DFT results

We ran LAK on Rh3IrAl4 (space group P4/mmm, #123) and found that its enthalpy of formation is -1.12 eV per atom. When Sc2Cu3Zn (space group P-3m1, #164) is calculated with PBEsol, the enthalpy of formation is -0.24 eV per atom. When Co4GaSn3 (space group Pmmm) is calculated with r2SCAN, the enthalpy of formation is 0.17 eV per atom. When Rb4SnPbAs4 (space group I222) is calculated with AM05 (remark: doubtful: it includes the strain energy of another functional's geometry), the enthalpy of formation is -0.32 eV per atom. When Rh3Mg2In (space group P-3m1, #164) is calculated with MS1, the enthalpy of formation is -0.54 eV per atom. When In7AlSb8 (space group F-43m) is calculated with r2SCAN, the enthalpy of formation is -0.24 eV per atom. We ran HSE06 on AgTi (space group P-6m2, #187) (remark: doubtful: it includes the strain energy of another functional's geometry) and found that its enthalpy of formation is 0.06 eV per atom. Measurements on AgTi (P4/nmm) find a formation enthalpy of -3.199 kJ/mol (powder, direct synthesis calorimetry). We ran r2SCAN on Ba2FeO3 (space group Immm, #71) (remark: doubtful) and found that its enthalpy of formation is -2.36 eV per atom. We ran LDA on In7P2Sb5 (space group R3m, #160) (remark: doubtful: it includes the strain energy of another functional's geometry) and found that its enthalpy of formation is -0.08 eV per atom. When Ta2NbCo6Cu3 (space group Immm, #71) is calculated with PET-OMat-S (machine-learned potential), the enthalpy of formation is -0.09 eV per atom. When Rb2PoCl6 (space group I4/m, #87) is calculated with HSE06, the enthalpy of formation is -1.42 eV per atom. When NbSiSb (space group P4/nmm, #129) is calculated with SCAN (remark: doubtful: it includes the strain energy of another functional's geometry), the enthalpy of formation is -0.45 eV per atom.